[GW (G0W0@PBEsol)] ordered Al0.75Ga0.25As [P-43m], -1.5% biaxial strain in the (111) plane: calculated Eg^dir = 1.734 eV [observed: unstrained Al0.75Ga0.25As (alloy, F-43m): smallest direct gap 2.42 eV (300 K, Schottky barrier photoresponse)]
[GW (G0W0@PBE)] layered CoLiO2 [R-3m]: calculated Eg^dir = 1.878 eV
[RPBE+D3] wurtzite GaP [P63mc]: calculated Eg^dir = 1.400 eV [observed: GaP (wurtzite, P63mc): band gap 2.13 eV (nanostructure, 4 K)]
[DFT-PBEsol] wurtzite AlN, +1.6% biaxial strain in the (10-10) plane: calculated Eg^dir = 4.243 eV [observed: unstrained AlN (P63mc): band gap 6.19 eV (7 K)]
[DFT-HSE06] MgCs3Br5 [I4/mcm]: calculated Eg^dir = 5.114 eV
[HSE06@PBE] Ba2YInSe5 [Cmc21], -1% biaxial strain in the (001) plane: calculated Eg^dir = 2.050 eV [observed: unstrained Ba2YInSe5 (Cmc21): band gap 2.31 eV (powder, diffuse reflectance)]
[GW (G0W0@PBE)] Na2O [Pn-3m]: calculated Eg^dir = 1.213 eV
[HSE06@PBE] ordered In0.5Ga0.5Se [R3m], +2% biaxial strain in the (0001) plane, other dimensions held: calculated Eg^dir = 0.362 eV
[DFT-HSE06] anatase TiO2 [I41/amd]: calculated Eg^dir = 3.993 eV [observed: smallest direct gap 3.5 eV (anatase)]
[HSE06@PBE] wurtzite GaN [P63mc], +2.4% biaxial strain in the (10-10) plane: calculated Eg^dir = 2.476 eV [observed: unstrained GaN (hexagonal, P63mc): band gap 3.44 eV (298 K)]
[GW (G0W0@PBEsol)] CuPt-ordered GaP0.5As0.5: calculated Eg^dir = 1.787 eV [observed: GaP0.5As0.5 (alloy, F-43m): smallest direct gap 2.04 eV (polycrystal, 1e+17 carriers per cm³, 300 K, electroreflectance)]
[PBE0@PBE] HfCs2I6 [Fm-3m], +1% biaxial strain in the (110) plane: calculated Eg^dir = 3.960 eV
[GW (G0W0@PBE)] ScGaN2 [P3m1]: calculated Eg^dir = 3.023 eV
[vdW-DF-C09] InGaAl5As7 [Cm]: calculated Eg^dir = 1.133 eV
[MS2] Au6CdZrSe6 [R3], at 4 GPa: calculated Eg^dir = 0.249 eV
[WC] Zn3CdSe2Te2 [Pm]: calculated Eg^dir = 0.477 eV